Calculated properties

hexagonal SrAuSb (P-6m2, No. 187) by r²SCAN -> average volume per atom 28 Å^3/atom; vs experiment: SrAuSb (P63/mmc): volume 27.40 Å³/atom (diffraction)
Cu4Hg2SiGeS8 (Pm) by r²SCAN+rVV10 -> orientationally averaged effective hole mass (harmonic average) 0.448 m₀